Simulation summary

PBEsol+D3(BJ) run on Ag3Cu2Al5 (Cm) finished: density of states within about 0.4 eV of the Fermi level = 0.272 states/eV per atom
SG4 run on LaY2Ga6 (P-31m), Al on the Ga site, 1 in 18 finished: density of states within about 0.4 eV of the Fermi level = 0.490 states/eV per atom
DFT-PBEsol run on Ge2Si5C5Sn2 (R3m), Pb on the Ge site (site 2 of 2), 1 in 6 (remark: doubtful: it relaxed to a cell whose proportions differ from the given one's by over 8%) finished: density of states within about 0.4 eV of the Fermi level = 0.177 states/eV per atom
optB88-vdW run on Pt5InGe (P4/mmm) finished: density of states within about 0.4 eV of the Fermi level = 0.469 states/eV per atom
DFT-HSE06 run on Sr2Pt4Si3 (C2), neutral Si-on-Pt antisite (3-fold site), 36-atom cell finished: density of states within about 0.4 eV of the Fermi level = 0.403 states/eV per atom
TM run on Mo6Ni7 (R-3m) finished: density of states within about 0.4 eV of the Fermi level = 1.192 states/eV per atom
DFT-r2SCAN run on L12 FePd3 (Pm-3m) finished: density of states within about 0.4 eV of the Fermi level = 0.699 states/eV per atom, spin polarisation near the Fermi level = -46.40 %, largest spin moment on one atom = 3.579 μB; vs experiment: ordered moment 2.73 μB (AuCu3 type, for Fe, literature value, atomic order possibly incomplete)
DFT-HSE06 run on L12 TiPt3, Fe on the Pt site, 1 in 24 finished: density of states within about 0.4 eV of the Fermi level = 0.301 states/eV per atom, spin polarisation near the Fermi level = -53.64 %, largest spin moment on one atom = 3.059 μB
r2SCAN+rVV10 run on L21 TiCo2Al finished: density of states within about 0.4 eV of the Fermi level = 0.347 states/eV per atom, spin polarisation near the Fermi level = 85.87 %, largest spin moment on one atom = 0.808 μB; vs experiment: ordered moment 0.35 μB (for Co)
DFT-PBEsol run on Sr3Au4Al2 (C2/m) finished: density of states within about 0.4 eV of the Fermi level = 0.561 states/eV per atom
DFT-r2SCAN run on MgLaRh4 (F-43m), neutral Mg-on-La antisite, 24-atom cell finished: density of states within about 0.4 eV of the Fermi level = 0.803 states/eV per atom
TM run on RuCo8 (I4/mmm) finished: density of states within about 0.4 eV of the Fermi level = 1.163 states/eV per atom, spin polarisation near the Fermi level = -41.24 %, largest spin moment on one atom = 1.710 μB
DFT-HSE06 run on La2Ni3RhGe4 (C222), As substituting for Ge (site 1 of 3), 1 in 12 finished: density of states within about 0.4 eV of the Fermi level = 0.468 states/eV per atom
mBEEF run on Sr2Pt4Zn3Al (P-4m2), neutral Zn-on-Pt antisite defect (site 1 of 3), 40-atom cell finished: density of states within about 0.4 eV of the Fermi level = 0.370 states/eV per atom
DFT (LDA) run on AlB2-type YB2 (P6/mmm) finished: density of states within about 0.4 eV of the Fermi level = 0.365 states/eV per atom
DFT-PBEsol run on Zr4Rh4InGa3 (Imm2) finished: density of states within about 0.4 eV of the Fermi level = 0.718 states/eV per atom, shear modulus (Hill average) = 42.63 GPa, Young's modulus (Hill average) = 117.1 GPa, highest zone-centre vibration of the computed cell = 253.3 cm⁻¹, energy of mixing from ZrRhGa and ZrRhIn in the P-6m2 structure = 7.174 meV/atom, Poisson's ratio (Hill average) = 0.373
DFT-PBEsol run on WPt (Amm2), Ir on the Pt site (next to 4 Pt and 8 W), 1 in 18 finished: density of states within about 0.4 eV of the Fermi level = 0.598 states/eV per atom
DFT-r2SCAN run on Sc2Pt2In (P4/mbm) finished: density of states within about 0.4 eV of the Fermi level = 0.597 states/eV per atom
r2SCAN+SOC run on Ti3TaAl4 (C2/m), Zn on the Al site (site 1 of 2), 1 in 16 finished: density of states within about 0.4 eV of the Fermi level = 0.698 states/eV per atom
DFT-PBEsol run on Fe2AlSi (Pm-3m), neutral Si vacancy (site 2 of 2), 32-atom cell finished: density of states within about 0.4 eV of the Fermi level = 0.816 states/eV per atom, spin polarisation near the Fermi level = -42.47 %, net spin moment of the cell = 7.473 μB, largest spin moment on one atom = 0.858 μB
r2SCAN+SOC run on ordered Hf0.2Ti0.8C (R-3m), neutral Ti vacancy (site 2 of 2), 40-atom cell finished: density of states within about 0.4 eV of the Fermi level = 0.243 states/eV per atom
optB88-vdW run on La2Ni3ZnSi4 (P-4m2), neutral native Si interstitial, 30-atom cell finished: density of states within about 0.4 eV of the Fermi level = 0.359 states/eV per atom
HISS run on Ta4Nb4AsP7 (Cm) finished: density of states within about 0.4 eV of the Fermi level = 0.110 states/eV per atom
DFT-r2SCAN run on MgRh3B (Pm-3m), neutral B interstitial, 35-atom cell finished: density of states within about 0.4 eV of the Fermi level = 0.640 states/eV per atom